DFT results

With DFT (r2SCAN), we obtain for BaSi (space group P2_12_12_1, No. 19) a formation energy of -0.47 eV/atom. In the lab, BaSi (Cmcm) shows a formation enthalpy of -100 kJ/mol (give or take 0.03, by Knudsen effusion).

Calculations on the (111) facet of MgTi3N (space group Pm-3m, No. 221) with DFT (r2SCAN) yield a work function of 4.47 eV.

With DFT (r2SCAN), we obtain for the (201) facet of MnRhGe (space group Pnma, No. 62) a surface energy of 1.50 J/m2.

Calculations on MgInAl2AsSe4 (space group P1) with r2SCAN+rVV10 yield a bulk modulus of 40 GPa.

With r2SCAN+rVV10, we obtain for the (100) facet of FrPaO3 (space group Pm-3m, No. 221) an ionization potential of 4.22 eV.

With r2SCAN+rVV10, we obtain for Cs2Mg24Te25 (space group I-4m2) a density of 3.87 g/cm³, an energy above competing phases of 28 meV/atom and a cohesive energy of 3.15 eV/atom.

With r2SCAN+rVV10, we obtain for antifluorite Na2Te a volume of 31.6 Å³/atom. In experiments on Na2Te (Fm-3m), the volume is 32.60 Å³/atom (diffraction).

Calculations on Zr16TlPbC8Te6 (space group Amm2, No. 38) with DFT (PBEsol) yield a magnetic moment of 0.00 μB/atom.

Calculations on ordered GeTe0.25Se0.75 (space group R3m, No. 160) with r2SCAN+rVV10 yield a magnetic moment of 0.00 μB/atom.

With hybrid DFT (HSE06), we obtain for LiTlI4 (space group I-4, No. 82) a computed band gap of 2.07 eV.

Calculations on Ca5YGe3 (space group Imm2) (compare: mixture) with DFT (PBEsol) yield a volume in PBEsol of 29.16 Å³ per atom and a formation energy in PBEsol of -0.604 eV per atom.

Calculations on EuMg3(BF4)8 (space group P1, No. 1) with r2SCAN+rVV10 yield a formation energy of -3.33 eV/atom.

Calculations on Cs2CuSc3Se6 (space group P321, No. 150) with r2SCAN+rVV10 yield a mean surface energy of the equilibrium shape of 0.37 J/m², a share of the equilibrium shape on its main form of face of 47 %, a flatness of the equilibrium shape of 1.99, an elongation of the equilibrium shape of 1, a sphericity of the equilibrium shape of 0.85 and a formation energy of a 5 nm particle of -1.552 eV per atom.

With DFT (r2SCAN), we obtain for B2 NiAl a mean energy of a set of vacancies of 0.96 eV.

With DFT (r2SCAN), we obtain for Ti2Ta2Ni11Te (space group I-4m2, No. 119) a volume of 13.2 Å³/atom.

With DFT (PBEsol), we obtain for the (100) facet of purple plague (AuAl2) (space group Fm-3m, No. 225) a work function of 4.56 eV.

With hybrid DFT (HSE06), we obtain for Ti12O23(O2) (space group Cm, No. 8) a computed band gap of 3.89 eV.

Calculations on the (01-1) facet of Ag8CuMg15Ga7SnS32 (space group P1, No. 1) with DFT (r2SCAN) yield a surface energy of 0.59 J/m2.

Calculations on zircon-type TaBO4 with an optimally tuned hybrid (PBE-based) yield a tuned share of exact exchange at short range of 27.0 % and a spread of the Wannier function that it's tuned on of 0.98 Å².

Calculations on apatite-type Ba5(AsO4)3F with DFT (r2SCAN) yield a shear modulus of 29 GPa and a Young's modulus of 75 GPa.

With r2SCAN+rVV10, we obtain for PdTe3 (space group P-3m1, No. 164) a shear modulus of 26 GPa and a Young's modulus of 66 GPa.

With r2SCAN+rVV10, we obtain for Na2Hg2CdS4 (space group Pbcn, No. 60) a formation energy of -0.73 eV/atom.

With hybrid DFT (HSE06), we obtain for AgAuInGaO4 (space group P2/c) a computed least direct gap of 1.42 eV, a computed band gap with spin-orbit coupling of 1.32 eV, a density of 8.60 g/cm³ and an energy above competing phases of 22 meV/atom.

Calculations on TaNi2Ru (space group Cmcm) with DFT (r2SCAN) yield a magnetic moment of 0.20 μB/atom.

With DFT (r2SCAN), we obtain for the (010) facet of BeS (space group Pc, No. 7) an ionization potential of 5.50 eV.

With r2SCAN+rVV10, we obtain for LaTeI (space group Pnma, No. 62) a density of 5.64 g/cm³, an energy above competing phases of 32 meV/atom and a cohesive energy of 4.53 eV/atom.

Calculations on ZnGaPS (space group Pmn2_1, No. 31) with DFT (r2SCAN) yield a bulk modulus of 81 GPa.

With hybrid DFT (HSE06), we obtain for wollastonite (CaSiO3) (space group P-1) a formation energy of -3.14 eV/atom. When it is measured, the formation enthalpy is -1635 kJ/mol (298 K, Kubaschewski's thermochemical tables).

Calculations on Bi2OsO6 (space group P4_2/mnm, No. 136) with DFT (r2SCAN) yield a formation energy of -1.15 eV/atom.

With r2SCAN+D4, we obtain for FrAc2SbTe2 (space group P-3m1, No. 164) a bulk modulus of 32 GPa.

With DFT (r2SCAN), we obtain for Ba2SnB6O12 (space group R-3, No. 148) a magnetic moment of 0.00 μB/atom.

With DFT (r2SCAN), we obtain for a neutral Ga vacancy in TaMo2Ga2B4 (space group Immm) a change of the net moment by a vacancy of 0.00 μB.